Pb2MgSeTe2 (I4/mmm, tetragonal), lattice fixed to that of Pb2CdSeTe2 by LDA => theoretical minimum vertical band gap 0.824 eV
kyanite (Al2SiO5) (P-1, triclinic), uniaxial strain ε = +3% along [010] by GW (G0W0@HSE06) => theoretical minimum vertical band gap 9.066 eV; vs experiment: unstrained Al2SiO5 (kyanite, P-1): band gap = 9.4 eV (300 K, normal-incidence specular reflectance)
BaSeF6 (C2, monoclinic), lattice fixed to that of BaSF6 by LDA => theoretical minimum vertical band gap 4.735 eV
ordered AgInSe1.25S0.75 (P1, triclinic), (001) in-plane biaxial strain of +2%, no out-of-plane cell relaxation by HSE06 => theoretical minimum vertical band gap 1.291 eV, strain energy per atom 7.088 meV per atom, direction-averaged in-plane stress σ_ip (positive for tension) 2.059 GPa
chalcopyrite silver aluminum selenide by HSE06 => theoretical minimum vertical band gap 2.353 eV, median ħω of optical transitions 6.619 eV; vs experiment: band gap = 2.55 eV
ordered In0.6Al0.4P0.6As0.4 (R3m, rhombohedral), at 4 GPa by SCAN => theoretical minimum vertical band gap 1.286 eV
Ba5Bi2OSe (P4/mmm, tetragonal) by HSE06 => theoretical minimum vertical band gap 1.052 eV, median ħω of optical transitions 4.080 eV
C2H6Br5SeTa (Cmc2_1, orthorhombic) by HSE06+D3(BJ) => theoretical minimum vertical band gap 2.910 eV, hole conductivity effective mass (directional harmonic mean) 1.921 m_e
C6H4F8N2O6 (P-1), -1.5% uniaxial strain along [100], other dimensions held by HSE06+D3 => theoretical minimum vertical band gap 6.364 eV
ordered Cd0.2Zn0.8O (Immm, orthorhombic), lattice fixed to that of MgZn4O5 by BEEF-vdW => theoretical minimum vertical band gap 0.924 eV
Cd3Be2Se4Te (Imm2, orthorhombic) by HSE06 => theoretical minimum vertical band gap 1.588 eV
ordered Al0.875Ga0.125P0.25As0.75 (Pmm2, orthorhombic) by SCAN0 => theoretical minimum vertical band gap 2.945 eV